Calculated properties

1. L10 PtHg: r²SCAN+rVV10 volume 17 Å³/atom [experiment: volume = 16.88 Å³/atom (diffraction)]
2. tetragonal CsAuBr3 perovskite: r²SCAN+D4 formation energy per atom -1.0 eV/atom
3. normal spinel MgAl2O4: r²SCAN0 volume 9 Å³/atom [experiment: volume = 9.87 Å³/atom (diffraction)]
4. rock-salt VN: revTPSS formation energy per atom -1.1 eV/atom [experiment: formation enthalpy = -217.2 kJ/mol (298 K)]
5. sillenite-type Bi12GeO20: r²SCANh a-axis length 10.170 Å [experiment: a = 10.146 Å (body-centred cubic)]
6. Ag2In2GeSe6 (Cc): LAK a-axis length 13.151 Å, b-axis lattice constant 7.766 Å, c lattice constant 13.106 Å, β 109.24 deg [experiment: a = 12.692, b = 7.492, c = 12.644 Å (on the paper's own axes)]
7. calcite-type VBO3 (R-3c): RPBE formation energy per atom -2.2 eV/atom
8. KClO4 (Pnma): PBE+D3 theoretical Eg (direct) 5.75 eV [experiment: band gap = 6.0 eV (approximate value)]
9. Tl2O (R-3m): HSE06+D3 volume 22 Å³/atom [experiment: volume = 22.51 Å³/atom (diffraction)]
10. K3GdF6 (P21/c): r²SCANh magnetic moment per atom 0.7 μ_B/atom
11. chalcopyrite CuGaS2 (I-42d): PBE+D3, under hydrostatic pressure bulk elastic modulus 85 GPa [experiment: bulk modulus = 96 GPa (chalcopyrite)]
12. ZnTa2O6 (P42/mnm): r²SCANh theoretical band gap Eg 4.3 eV [experiment: ZnTa2O6 (Pbcn): band gap = 4.36 eV]